Calculated properties

With SCAN, we obtain for a neutral Mo vacancy in NbMoSe4 [P-6m2] (24-atom cell, from the pure elements) (remark: doubtful: it includes the strain energy of another functional's geometry) an E_form of 5.07 eV.
With LDA, we obtain for a sheet of WMo2ReS8 (remark: doubtful) a D(E) averaged from about 0.4 eV below to about 0.4 eV above EF of 0.354 states/eV per atom.
Calculations on an isolated sheet of GaInSeTe [P3m1, trigonal] (1 layer) with LDA (remark: doubtful) yield a conduction band minimum below the vacuum level of 4.27 eV.
Calculations on Sn2Pb4SeSTe4 [Cm, monoclinic] with r2SCAN (remark: doubtful: the cell and its end members may not have kept one structure) yield an enthalpy of mixing ΔH_mix from the Cm end members Pb2SnSeTe2 and Pb2SnSTe2 of 0.956 meV/atom.
Calculations on Ga3NAs2 [P3m1, trigonal] with PBEsol yield a calculated band gap of 0.00 eV.
Calculations on Na2HF [P4/mmm, tetragonal] with PBEsol yield an atomic volume of 12.9 A^3/atom.
Calculations on the (11-20) surface of TiHfCN [R3m] (9.4 Å film) with PBE yield a workfunction of 2.94 eV.
Calculations on ScNbO4 [I-4m2] with r2SCAN (remark: doubtful) yield a CBM effective mass of 0.51 m0.
Calculations on MgZnRh4O8 [F-43m] with PBE yield a K0 of 172 GPa.
With PBEsol, we obtain for a (110)-oriented surface of double perovskite InAgCs2F6 [Fm-3m, cubic] (6.4 Å film) an ionisation energy of 6.28 eV.
With PET-OMAD-S (machine-learned potential), we obtain for Hf2V2CN3 [C2/m] a formation energy from the elements of -1.30 eV per atom.
Calculations on a (110)-oriented surface of ZnMn [Pm-3m, cubic] (6.2 Å film) with PBEsol yield a workfunction of 4.77 eV.
With PBEsol, we obtain for rocksalt MgO a VRH shear modulus G of 127.7 GPa, an E_Hill of 303.0 GPa, a second-order elastic constant C11 of 300.5 GPa, a second-order elastic constant C12 of 91.71 GPa, a second-order elastic constant C44 of 146.0 GPa and a Poisson's ratio from the Hill-averaged bulk and shear moduli of 0.187. Experiment gives it a shear modulus of 131 GPa, a Young's modulus of 310 GPa (ceramic, 298 K), a C11 of 297.1 GPa (rock salt, single crystal, 293 K), a C12 of 95 GPa (cubic, single crystal, 298 K), a C44 of 155 GPa (cubic, single crystal, 298 K) and a Poisson's ratio of 0.18 (295 K, Voigt-Reuss-Hill average of measured elastic constants).
With optB88-vdW, we obtain for the V(S)^{×} defect (next to 3 Mo) in MoNbS2Se2 [P3m1, trigonal] (24-atom cell) a D(E) averaged from about 0.4 eV below to about 0.4 eV above EF of 0.467 states/eV per atom.
With HSE06, we obtain for a (010)-oriented surface of In5NP3As [Imm2, orthorhombic] (4.1 Å film) a calculated minimum vertical band gap of 1.240 eV.
With r2SCAN, we obtain for FeTeSe [Pmn21, orthorhombic] a CBM effective mass of 1.42 m0.